Calculated properties

[r²SCAN] In3GaP3As [#8]: lowest optical phonon at the zone centre (negative if imaginary) = 51.28 cm⁻¹
[HSE] Mg2AuAg [#225], starting from the I4/mmm structure: calculated band gap = 0.00 eV
[PET-OMat-S (machine-learned potential)] MoNi4 [#87] (remark: without LO-TO splitting): highest zone-center phonon frequency = 251 cm⁻¹
[GGA-PBEsol] Y2SiMoO8 [I-4], +1.2% biaxial strain in the (001) plane (remark: without LO-TO splitting): highest zone-center phonon frequency = 865 cm⁻¹
[DFT-LDA] GaAl3N3Sb [#38]: density of states within about 0.2 eV of the Fermi level = 0.145 states/eV per atom
[PET-MAD-S 1.6+D3(BJ) (machine-learned potential)] GaAl2N3 [#44], under biaxial strain of +1% in the (001) plane: mean lattice thermal conductivity at 300 K = 106.6 W/(m K), mean lattice thermal conductivity at 300 K with a single isotope of each element = 112.0 W/(m K)
[DFT-LDA] RbCu2AgTeSe [#8]: longitudinal speed of sound in a polycrystal = 2.629 km/s, transverse speed of sound in a polycrystal = 1.478 km/s, elastic Debye temperature = 162.1 K
[MS1] Sr2ScO3Cl [#129]: calculated band gap = 4.63 eV
[GGA-PBEsol] ordered Ga0.5Al0.5Sb [#156], uniaxial strain ∥ [0001]: +1%: volume = 28.9 Å³ per atom
[r²SCAN] cubic Th3P4-type titanium(IV) nitride: density = 5.183 g/cm³, mean distance to the nearest neighbour = 2.018 Å, lattice constant a = 6.348 Å, mean distance from the Ti site to its 8 nearest neighbours = 2.211 Å
[HSE] WP2 [C2/m], +3.6% shear strain between [100] and [010]: calculated band gap = 0.00 eV [experiment: unstrained WP2 (Cmc21): band gap = 0 eV (a metal, no gap)]
[LAK] AuCu [P-6m2]: formation energy = 0.04 eV per atom [experiment: AuCu (phase not stated): formation enthalpy = -4.46 kcal/mol, or -0.0967 eV/atom (298.15 K)]